With HSE06 hybrid DFT, we obtain for La2AlSi [Pmc21] a ΔE_f of -0.69 eV per atom.

With HSE06 hybrid DFT, we obtain for NiRhAl2 [P4/mmm] a ΔE_f of -0.99 eV per atom.

Calculations on Hg4SSeTe2 [I-42m] with AM05 yield a ΔE_f of -0.16 eV per atom.

Calculations on Ca2InSbO6 [C2/m] with optPBE-vdW yield a ΔE_f of -2.37 eV per atom.

With r2SCAN meta-GGA, we obtain for Cd3Sn3Se5Te [P3m1] a ΔE_f of -0.42 eV per atom.

Calculations on CaAgGaSe2S [P1] with GGA-PBEsol yield a ΔE_f of -0.93 eV per atom.

With mBEEF, we obtain for LaMn2Si2 [I4/mmm] (remark: doubtful) a ΔE_f of -0.51 eV per atom.

With mBEEF, we obtain for Al2SbBi [I-42d] a ΔE_f of -0.15 eV per atom.

With GGA-PBEsol, we obtain for InGaSb2P4 [Amm2] a ΔE_f of 0.02 eV per atom.

Calculations on W3Ge2Si4 [C222] with OFR2 (remark: doubtful: it includes the strain energy of another functional's geometry) yield a ΔE_f of -0.07 eV per atom.

Calculations on Na2Pt [Fm-3m] with GGA-PBEsol yield a ΔE_f of 0.22 eV per atom.

Calculations on ZnInGaTe2S2 [P1] with MACE-MPA-0 (machine-learned potential) yield a ΔE_f of -0.52 eV per atom.

Calculations on BaSrSn2Se4 [P2/m] with rev-vdW-DF2 yield a ΔE_f of -1.26 eV per atom.

With rev-vdW-DF2, we obtain for Y2RuSi [Amm2] a ΔE_f of -0.63 eV per atom.

Calculations on Ag3AuSe2 [R-3m] with HSE06 hybrid DFT yield a ΔE_f of -0.13 eV per atom. In the lab, Ag3AuSe2 (I4132) shows a formation enthalpy of -77.17 kJ/mol (powder, 298.15 K, EMF of solid-state galvanic cells).

With PET-OMat-S (machine-learned potential), we obtain for CuTl2PS2 [I-4m2] a ΔE_f of -0.07 eV per atom.